Computed values

Formula; Symmetry; Case; measured; Functional; Calculated band gap [eV]
manganous sulfide (MnS); Cmc21, #36; -; -; HSE06; 3.8
kesterite-type copper zinc tin selenide; -; +4.5% shear, axes [110] and [001]; unstrained Cu2ZnSnSe4 (tetragonal (kesterite or stannite), I-4): band gap 0.93 eV (300 K, spectroscopic ellipsometry); HISS; 1.3
SiSeS; I212121, #24; -; -; RS-DDH; 3.8
MnAl5; P-62m, #189; -; -; MN12-SX; 0.0
GeSiO4; Cmmm, #65; -; -; HSE06; 5.3
Mg2Au3Sb; P-3m1, #164; -; -; HISS+SOC; 0.0
TiNb2N; P4/nmm, #129; -; -; HSE12s; 0.0
Na2CaSnSTe3; Cm, #8; +3% (100) biaxial strain; -; HSE06; 1.7
TiPd; P4/mmm; -; -; PBEsol+SOC; 0.0
CSi4; I-4m2, #119; -; Si0.8C0.2 (alloy, amorphous): band gap 2.0 eV (film, plasma-deposited from SiH4 and C2H4); HSE06; 0.0
InAsS; P21/m, #11; uniaxial strain ∥ [100]: +1.6%; -; BEEF-vdW; 0.0
K3RbBeAs2; R3m, #160; constrained to the K3RbBeP2 lattice; -; GGA-PBEsol; 1.1
yttrium vanadate (YVO4); I41/amd, #141; -; optical gap 4.0 eV (approximate absorption edge); WC; 2.9
Rb2TeBr4I2; I4/m, #87; -; -; HSE06; 2.5
NbW3; P42/mmc, #131; -; -; HSEsol+SOC; 0.0
Ru5GeSi4; P4/mmm; -; -; HSE06; 0.0
In3AlSb4; Pm; -; -; GW (G₀W₀@HSE06); 0.8
HfZr2C3; P3m1; -; -; mTASK; 1.1
Ba2CaZn3O3S3; R3; -4.5% biaxial strain in the (0001) plane, other dimensions held; -; DD-r2SCANH; 5.0
Ba2Au2In; Immm; -; -; HSEsol; 0.0
BaPtGa; P63/mmc, #194; constrained to the SrPtGa lattice; -; HSE06; 0.0
anatase hafnium(IV) oxide; -; uniaxial strain ∥ [001]: +2%; unstrained HfO2 (monoclinic, P21/c): band gap 5.7 eV; HSE06; 6.2
Zr6AlC; R-3, #148; constrained to the Zr6AlO lattice; -; mBEEF; 0.0
Zn2CdTeO6; R3, #146; -; -; DD-PBE0; 3.4